Simulation summary

formula, symmetry, case, expt., method, remark, result
TaNbC, P3m1, "neutral C vacancy, 27-atom cell, from the pure elements", -, r²SCAN, -, formation energy 3.21 eV
WC-type niobium nitride, -, "S incorporated on the N sublattice, x_S = 25%", -, GGA-PBEsol, -, density of states within about 0.4 eV of the Fermi level 0.265 states/eV per atom
CuPt-ordered Ga2PAs (11-20), -, 8.0 Å thick film, "bulk GaP0.5As0.5 (alloy, F-43m): band gap = 2.05 eV", GGA-PBE, -, theoretical band gap 1.18 eV
MgGeN2, P3m1, "neutral Ge interstitial, under +1.6% of biaxial strain in the (0001) plane (on the ordered crystal's own axes), 36-atom cell, from the pure elements", -, MACE-MPA-0 (machine-learned potential), -, formation energy 5.11 eV
rhombohedral PdAuAl4 (11-20), R-3m, 4.2 Å thick film, -, PW91, doubtful: it includes the strain energy of another functional's geometry, surface energy 1.15 J/m²
Al4P2S3, -, "film with its surfaces parallel to the (11-20) planes, slab thickness of about 8 Å, indexed in the ordered cell, S atoms nearest the surface replaced with Se", -, GGA-PBE, doubtful, density of states within about 0.2 eV of the Fermi level 0.564 states/eV per atom
alpha-gallium (010), -, 15.3 Å thick film, -, r2SCAN+D3(BJ), -, density of states within about 0.2 eV of the Fermi level 0.464 states/eV per atom
orthorhombic CdInAlO4, Imma, "neutral vacant In site, calculated in a cell of 28 atoms", -, GGA-PBE, -, mean outward shift of the defect site's first shell of neighbours 0.125 Å; largest shift of a host atom 0.187 Å
Hf2Te3S3, -, free-standing 2D crystal, -, WC, -, density of states within about 0.4 eV of the Fermi level 0.199 states/eV per atom
monoclinic Ti2Cl3Br3, Pm, -, -, optB88-vdW, -, volume 25.8 Å³ per atom
4H hexagonal silver, -, -, volume = 18.04 Å³/atom (diffraction), SCC-DFTB (tight binding), -, volume 19.3 Å³ per atom
yttrium nitride, -, "film with its surfaces parallel to the (001) planes, ca. 7 Å thick, outermost yttrium exchanged for scandium", -, HSE03, -, theoretical band gap 0.67 eV